Calculated properties

PBEsol run on manganese sulfide (MnS) (R-3m) finished: V/N = 15.9 Å³/atom [experiment: MnS (F-43m): volume 21.95 Å³/atom (diffraction)]
PBE run on ordered In0.5Ga0.5Se (P4/mmm) finished: V/N = 23.8 Å³/atom
SevenNet-l3i5+D3(BJ) (machine-learned potential) run on ordered SnS1.75Se0.25 (Cm), -3% biaxial strain in the (100) plane finished: V/N = 22.2 Å³/atom
MACE-MPA-0+D3(BJ) (machine-learned potential) run on potassium hexabromoselenate (K2SeBr6) (Fm-3m) finished: V/N = 32.2 Å³/atom [experiment: volume 30.91 Å³/atom (diffraction)]
PBEsol run on platinum monogermanide (PtGe) (F-43m) (remark: doubtful) finished: V/N = 21.4 Å³/atom [experiment: PtGe (Pnma): volume 16.08 Å³/atom (diffraction)]
PBEsol run on AsGaInN (R3m) finished: V/N = 18.8 Å³/atom
PBEsol run on Ag3Cd (Pnnm), -0.5% biaxial strain in the (100) plane finished: V/N = 17.3 Å³/atom
MACE-MPA-0 (machine-learned potential) run on D023 HfAl3 (I4/mmm) finished: V/N = 16.9 Å³/atom